Ba₂Cu₂Cd₂S₅ (barium copper cadmium sulfide) (#12), uniaxial ε_[001] = +2%, ε_⊥ = 0
functional: DFT (LDA)
calculated band-gap energy: 1.1 eV
experimental value: unstrained Ba2Cu2Cd2S5 (C2/m): band gap 2.21 eV (UV-vis diffuse reflectance)

Ba-Y-Li-Ag compound Ba₂Y₂LiAg₃ (#107), uniaxial ε_[001] = -1.5%, ε_⊥ = 0
functional: HISS
calculated band-gap energy: 0.0 eV